First-principles data

Formula	Space group	Case	Functional	Remark	Result	lab value
monoclinic Al3 In1 O6	Cm	-	PBE	-	hole mass (harmonic mean over directions) 2.325 m_e	-
monoclinic Al1 Ga5 P6	Pm	-3% equibiaxial strain in (001)	GFN1-xTB (tight binding)	-	volume 21.3 Å³/atom	-
pyrochlore Cd2Ta2O7	-	ε_[110] = +3%, uniaxial	MACE-MPA-0 (machine-learned potential)	-	volume 13.4 Å³/atom	unstrained Cd2Ta2O7 (Fd-3m): volume 12.71 Å³/atom (diffraction)
tausonite (SrTiO3)	-	-0.8% equibiaxial strain in (001)	PBE	-	lowest optical phonon at the zone centre (negative if imaginary) -158.3 cm⁻¹; mean electronic relative permittivity 6.331	unstrained SrTiO3 (Pm-3m): electronic permittivity 6.2 (from n squared)
tetragonal O4 Sb1 V1	I-4m2	-	SevenNet-0 (machine-learned potential)	not the ground state	elastic constant C44 33.33 GPa; Poisson's ratio (Hill average) 0.345; longitudinal speed of sound in a polycrystal 6.301 km/s; transverse speed of sound in a polycrystal 3.063 km/s; elastic Debye temperature 435.9 K	-
NbTeSe	-	sheet	PBEsol	-	formation energy -0.64 eV/atom	-
hexagonal C2 W1 Zr1	P-6m2	-	PBE	-	density of states within about 0.2 eV of the Fermi level 0.170 states/eV per atom; mean Fermi velocity 4.879 10⁵ m/s; shear modulus (Hill average) 149.5 GPa; Young's modulus (Hill average) 382.6 GPa; elastic constant C11 526.0 GPa; elastic constant C12 182.3 GPa	-
trigonal Al5 Ga1 P6	P31m	-	PBE0@PBE	-	calculated smallest direct gap 3.603 eV	-
tetragonal Mo1 O6 W1	P4mm	-	PBE	-	calculated band gap 0.18 eV	-
rhombohedral S1 Se4 Zn5	R3m	-	LDA	-	formation energy -0.73 eV/atom	-
monoclinic Mo3 O12 W1	Pm	-	vdW-DF-cx	-	electron effective mass 0.93 m_e	-
orthorhombic In2 N5 Sc2 Y1	Amm2	-	PBE	-	electron effective mass 0.31 m_e	-
hexagonal Ba1 S1	P6_3/mmc	wurtzite starting geometry	HSE06	-	calculated smallest direct gap 3.520 eV	Ba1 S1 (NaCl type, Fm-3m): smallest direct gap 3.94 eV (single crystal, 2 K, direct gap at X point)
monoclinic Mo3 S3 Se5 W1	Pm	-	LDA	doubtful: it includes the strain energy of another functional's geometry	formation energy -0.84 eV/atom	-
open-framework Si (Si24)	-	(100) plane strained biaxially by +3%, remaining dimensions unchanged	PBE	-	electron effective mass 0.29 m_e	unstrained Si (phase not stated): electron mass 0.19 m_e (smallest effective mass)
trigonal C4 Pb1 Si7	P3m1	-	AM05	-	calculated band gap 0.00 eV	-
trigonal Ge1 S1 Se1	P3m1	ε_[1-100] = +0.5%, uniaxial	PBE+D3(BJ)	-	volume 20.9 Å³/atom	-
hexagonal N1 Sc1	P6_3/mmc	-	SevenNet-l3i5 (machine-learned potential)	-	bulk modulus 193 GPa	N1 Sc1 (Fm-3m): bulk modulus 221 GPa (powder, synchrotron XRD in a diamond anvil cell to 53.9 GPa)
hexagonal Al5 Mo1	P6_322	ε_[0001] = -2%, uniaxial	EAM (force field)	-	volume 16.9 Å³/atom	unstrained Al5 Mo1 (P6322): volume 15.43 Å³/atom (diffraction)
monoclinic Cu1 O4 Zn3	C2/m	-1.5% equibiaxial strain in (001)	PET-OMat-S (machine-learned potential)	-	volume 10.2 Å³/atom	-
Cd2FeClBr5	P3m1	on the lattice of Mg2FeClBr5	r2SCAN	-	calculated band gap 0.00 eV	-
cubic Br6 K2 Se1	Fm-3m	ε_[110] = -1%, uniaxial	LDA	doubtful	hole mass (harmonic mean over directions) 0.858 m_e	-
tetragonal Cu2 Hf1 Sc1	P4/mmm	ε_[100] = +1%, uniaxial	MACE-MPA-0 (machine-learned potential)	-	lowest optical phonon at the zone centre (negative if imaginary) 94.58 cm⁻¹	-
tetragonal O6 Pb2 Ti1 Zr1	I4mm	-	r2SCAN+rVV10	doubtful: it relaxed to a cell whose proportions differ from the given one's by over 8%	volume 13.4 Å³/atom	-
Re1 S3 Se3 W2	-	sheet	PBEsol	-	formation energy -0.55 eV/atom	-
rhombohedral Ag1 Cu3 Se2	R-3m	-	PET-MAD-S 1.6 (machine-learned potential)	-	formation energy -0.04 eV/atom	-
SnGe7Pb4	Cm	-	MACE-MPA-0 (machine-learned potential)	-	volume 30.2 Å³/atom	-
Sn3CO8	Cmmm	-	revPBE+D3(BJ)	doubtful: it includes the strain energy of another functional's geometry	formation energy -0.75 eV/atom	-
spinel LiTi2O4	Fd-3m	-0.75% equibiaxial strain in (001)	RPBE	-	volume 11.0 Å³/atom	unstrained LiTi2O4 (Fd-3m): volume 10.55 Å³/atom (diffraction)
rock-salt InN	-	at the lattice parameters of HfN	WC	-	calculated smallest direct gap 1.489 eV	unstrained InN (P63mc): band gap 0.67 eV (direct)
CdI2-type HfS2	-	-	optB88-vdW	-	elastic constant C33 42.53 GPa; elastic constant C44 10.83 GPa; Poisson's ratio (Hill average) 0.228	-
trigonal Br6 Ir1 Ru1	P-31m	-	PBE+D3(BJ)	doubtful	density of states within about 0.2 eV of the Fermi level 0.268 states/eV per atom	-